First-principles data

| Formula | Space group | System | Theory | Result | experimental value |
|---|---|---|---|---|---|
| Sc₃C₂Br | P3̄m1 | keeping the Sc₃C₂Cl lattice | SevenNet-0 (machine-learned potential) | wavenumber of the lowest-lying optical phonon at the Brillouin zone centre (negative if imaginary) 110.6 1/cm | - |
| SnGeSe2 | Cm | - | revPBE | wavenumber of the lowest-lying optical phonon at the Brillouin zone centre (negative if imaginary) 70.03 1/cm | - |
| Mg₄Te₃Se | P4̄3m | - | PBE | wavenumber of the lowest-lying optical phonon at the Brillouin zone centre (negative if imaginary) 57.61 1/cm | - |
| rutile GeO₂ | P4₂/mnm | pressure: 10 GPa | PBEsol | wavenumber of the lowest-lying optical phonon at the Brillouin zone centre (negative if imaginary) 130.8 1/cm; mean electronic dielectric constant ε_∞ 4.215; static refractive index n(0) averaged over directions 2.053; double refraction (n_e − n_o) 0.075 | GeO2 (P42/mnm) at ambient pressure: electronic permittivity 4.1 (in the basal plane); GeO2 (hexagonal, P3121) at ambient pressure: size of the birefringence 0.04; GeO2 (tetragonal, rutile, P42/mnm) at ambient pressure: refractive index 2.05 |
| Y₂Ge₂Te₅ | P3̄m1 | - | rVV10 | wavenumber of the lowest-lying optical phonon at the Brillouin zone centre (negative if imaginary) -44.46 1/cm | - |
| B₂NP | P3m1 | uniaxial [11̄00] strain of +1% | LDA | wavenumber of the lowest-lying optical phonon at the Brillouin zone centre (negative if imaginary) 267.9 1/cm | - |
| WZ AlAs | - | uniaxial [11̄00] strain of +0.75% | PBE | wavenumber of the lowest-lying optical phonon at the Brillouin zone centre (negative if imaginary) 70.49 1/cm | - |
| cadmium mercury zinc telluride CdHg₃Zn₂Te₆ | P3m1 | - | SevenNet-l3i5 (machine-learned potential) | wavenumber of the lowest-lying optical phonon at the Brillouin zone centre (negative if imaginary) 16.09 1/cm | - |
| Ti₂HfN₂O | I4mm | - | MACE-MPA-0 (machine-learned potential) | wavenumber of the lowest-lying optical phonon at the Brillouin zone centre (negative if imaginary) 124.0 1/cm | - |
| cobalt palladium silicide Co₃PdSi₈ | C2/m | - | PET-OMat-S (machine-learned potential) | wavenumber of the lowest-lying optical phonon at the Brillouin zone centre (negative if imaginary) 78.43 1/cm | - |
| tantalum sulfide TaS₂ | - | 2D sheet, biaxial strain ε_∥ = -0.75% | PBEsol | wavenumber of the lowest-lying optical phonon at the Brillouin zone centre (negative if imaginary) 229.5 1/cm | - |
| CaGeCS | Pmm2 | - | PBE | wavenumber of the lowest-lying optical phonon at the Brillouin zone centre (negative if imaginary) 88.66 1/cm | - |